DFT results

| Compound | Space group | Case | Method | Remark | Computed E<sub>g</sub> [eV] | experiment |
|---|---|---|---|---|---|---|
| SrMoF6 | Fm-3m | (001) surface, 13.0 Å film | HSE06 | doubtful | 1.04 | - |
| Sc3Ir2Cu | P4/mmm | (110) surface, 6.7 Å film | HSE06 | - | 0.00 | - |
| Mo3 Ta4 | R-3m | (0001) facet, film thickness 19.6 Å | r2SCAN | - | 0.00 | - |
| La1 P2 Rh2 | I4/mmm | - | r2SCAN+SOC | - | 0.00 | - |
| Fe8 Si1 | I4/mmm | (101) facet, film thickness 12.5 Å | HSE06 | - | 0.00 | - |
| Sb2 Se1 Te2 | C2/m | - | HSE06+D3 | - | 0.42 | Sb2 Se1 Te2 (alloy, R-3m): band gap 0.38 eV (4.2 K, infrared transmission) |
| CdS | R3m | (11-20) surface, 4.1 Å film | N12-SX | - | 3.35 | bulk CdS (P63mc): band gap 2.4 eV (bulk) |
| alpha-CTa<sub>2</sub> | - | - | rev-vdW-DF2 | - | 0.00 | band gap 0 eV (a metal, no gap) |
| SrAuCuSi2 | I-4m2 | - | vdW-DF3-opt2 | - | 0.00 | - |
| C1 Sc5 | R-3m | - | r2SCAN+D3(BJ) | - | 0.00 | - |
| Ni2 Pd2 Zn3 | R-3m | (10-11) facet, film thickness 10.5 Å | HSE06 | - | 0.00 | - |
| NiS2 | Pnnm | (100) surface, 4.5 Å film | PBEsol+DMFT | - | 0.00 | bulk NiS2 (pyrite, Pa-3): band gap 0.3 eV |
| Mg3Zn2 | Immm | (100) surface, 4.4 Å film | r2SCAN | - | 0.00 | - |
| Ba3 Ge4 | Immm | - | HISS | - | 0.00 | - |
| Ca2Ni2Zn | Immm | (100) surface, 4.1 Å film | HSE06 | - | 0.00 | - |
| ZrRhZnIn | F-43m | - | PBEsol | - | 0.00 | - |
| Ag1 Fe1 Sc2 | P4/mmm | (110) facet, film thickness 8.8 Å | HSE06 | doubtful | 0.00 | - |
| In2Te3 | C2/m | - | r2SCAN+D3(BJ) | - | 0.00 | In2Te3 (α, F-43m): band gap 1.2 eV (0 K) |
| La2Cu2O5 | Pbam | (100) surface, 8.1 Å film | vdW-DF3-opt1 | - | 0.00 | - |
| Bi4YIn3O12 | P1 | - | PBEsol | - | 2.88 | - |
| In5 Pt1 Y3 | P-62m | (10-10) facet, film thickness 12.8 Å | HSE06 | - | 0.00 | - |
| As1 Ir1 Te1 | Pca2<sub>1</sub> | (010) facet, film thickness 12.3 Å | HISS+SOC | - | 1.39 | - |
| Hf6CN | P312 | - | HSE06 | - | 0.00 | - |
| Ge3 N4 O3 Y2 | - | (100) film, approximately 8 Å thick, indexed in the unit cell of the ordered structure | HSE03 | - | 1.67 | - |
| Ni1 Se4 V2 | C2/m | (010) facet, film thickness 5.0 Å | PBEsol | - | 0.00 | - |
| Cu4 Ru1 Y5 | P4/mmm | (110) facet, film thickness 9.6 Å | HSE06 | - | 0.00 | - |
| TiV3Mo4Pd4 | I4mm | - | HSE06 | - | 0.00 | - |
| Co1 Hf3 Sb2 Ti3 | P-62m | - | PBEsol+DMFT | - | 0.00 | - |
| Br6 Cs2 Hg1 Pt1 | I4/mmm | (100) facet, film thickness 15.6 Å | HSE12 | - | 2.41 | - |
| ordered Sn<sub>0.5</sub>Ge<sub>0.5</sub>O<sub>2</sub> | C2/m | - | HSE12 | - | 4.61 | - |
| Fe1 Ga1 Sc4 | - | (010) film, slab thickness of about 12 Å, indexed in the ordered cell, Sc atoms nearest the surface replaced with Mg | HSE06 | - | 0.00 | - |
| Fe2 Ga1 Ni1 | F-43m | - | PBEsol | - | 0.00 | - |